Computed values

[a model fitted to full electron-phonon transport (PBEsol, on bands fitted to HSE06's, with spin-orbit coupling)] Be2Ge2As3P in C2: p-type PF_max (averaged over directions, model fitted to full electron-phonon matrix elements) = 25 μW/(cm K²), maximum n-type power factor (direction-averaged, from a model fitted to full matrix elements) = 20 μW/(cm K²)
[HSE06] lanthanum magnesium pentaborate in P2_1/c: theoretical smallest valence-to-conduction band separation at the same k-point = 7.81 eV, theoretical Eg (with SOC) = 7.81 eV
[HSE06] AgInSnSe4 in I-4: electron Fermi-surface complexity factor calculated with the HSE06 hybrid functional = 0.9, HSE06 electron effective mass along the lightest direction = 0.15 m0, effective mass m* of electrons along the axis of largest mass from the HSE06 hybrid functional = 0.19 m0, minimum same-k energy spacing from the lowest conduction band to the next near the conduction band minimum in HSE06 = 1.67 eV, assured n-type complexity factor calculated with the HSE06 hybrid functional = 0.9, assured DOS mass md* for electrons from HSE06 = 0.15 m0
[r2SCAN, at 300 K with vibrations] Sr2VO4 in I4/mmm: r2SCAN volume at room temperature including vibrational effects = 13.27 Å^3/atom
[r2SCAN] In4PbBi3(310) in I4/mcm: vacuum work function = 4.15 eV
[r2SCAN] Heusler Fe2MnGe: maximum magnetic moment on an individual atom = 2.95 μ_B, magnetic polarization J = 0.00 T, absolute spin polarisation at the Fermi level = 0.00 %, energy of the lowest non-ferromagnetic order relative to the ferromagnetic state = -110 meV per magnetic atom; vs experimental value: Fe2MnGe (hexagonal DO19, P63/mmc): saturation moment per atom 1.212 μB (5 K, vibrating sample magnetometry)
[G0W0 from r2SCAN] SrRh3As2 in Imma, start: r²SCAN: hot-electron lifetime at 2 eV (G0W0) = 6.2 fs, G0W0 electron inelastic mean free path at 2 eV = 1.87 nm, hot-hole lifetime at 2 eV (G0W0) = 5.7 fs, hole λ_inel (2 eV, G₀W₀) = 0.9 nm, G0W0 electron inelastic mean free path at 5 eV = 1.1 nm
[r2SCAN+rVV10] La4Bi3Te(100) in I4/mmm: surface formation energy = 0.63 J/m²
[r2SCAN] Ti3Pt2Zn in P-3m1: volume = 15.7 Å^3/atom
[r2SCAN] MgZnTi2O6 in R3: calculated density = 4.56 g/cm^3, energy above the lowest-energy combination of other phases = 4 meV per atom, cohesive energy per atom = 5.90 eV/atom
[HSE06] PbSn3O8 in P3_221: theoretical VBM–CBM gap = 2.62 eV
[HSE06+D3] AgCuZnGeTe4 in I-4: theoretical VBM–CBM gap = 0.49 eV
[r2SCAN+rVV10] SrPdTeO6 in P312: shear modulus of elasticity = 49 GPa, Young's modulus = 128 GPa
[r2SCAN] Nb2CuAl3 in R-3m: bulk modulus = 163 GPa
[r2SCAN+rVV10] BaRh in Cmcm: Drude plasma frequency for E ∥ a = 2.33 eV, plasma frequency ωp along b = 1.97 eV, ωp,c = 4.44 eV, largest principal value of the plasma frequency tensor = 4.44 eV
[HSE06] pseudowollastonite-type BaGeO3 in C2/c: net spin moment = 0.00 Bohr magnetons per atom
[r2SCAN+rVV10] ditungsten nitride(0001) in P6_3/mmc: vacuum work function = 5.81 eV
[HSE06] Pr2MgGeO6 in R-3: volume = 11.5 Å^3/atom
[TASK] zinc-blende MgSe in F-43m: theoretical difference between the minimum direct gap and the fundamental gap with the TASK functional = 0.00 eV
[an optimally tuned hybrid with spin-orbit coupling] Zn2SnSiP4 in I-4: theoretical VBM–CBM gap = 1.96 eV
[HSE06] Rb2Zn5As4 in Cmcm: theoretical smallest valence-to-conduction band separation at the same k-point = 1.43 eV
[r2SCAN] Ti2NbBi(102) in P4_2/mmc: vacuum work function = 3.84 eV
[r2SCAN] Fe3Co7 in C2/m: shear modulus of elasticity = 110 GPa, Young's modulus = 280 GPa
[r2SCAN] TbFeB in P4/nmm: volume = 16.0 Å^3/atom
[Meep, on r2SCAN with the gap of HSE06] LaCO in C2/m: wire-grid polarization extinction ratio (PER) at 193 nm = 42.2 dB, TM transmittance of the wire grid at 193 nm = 14 %
[r2SCAN] Fe13Ge2(11-1) in C2/m: vacuum work function = 4.12 eV
[r2SCAN] DyNi2Ga in Pmma: formation energy = -0.58 eV/atom
[r2SCAN+rVV10] FeCo3Al2(0001) in P-3m1: vacuum work function = 4.29 eV
[HSE06+D3] chalcopyrite lithium indium diselenide: net spin moment = 0.00 Bohr magnetons per atom
[r2SCAN] BaZn2O3 in Cmc21, (010) surface: ionization energy = 4.78 eV
[r2SCAN] Mg3As2 in Ia-3: formation energy = -0.80 eV/atom; vs experimental value: formation enthalpy -421 kJ/mol (cubic)
[HSE06 with spin-orbit coupling, on the junction's k-mesh] rorisite (calcium fluorochloride) in P4/nmm: theoretical energy gap Eg of the crystal forming the junction (spin-orbit interaction included) = 7.25 eV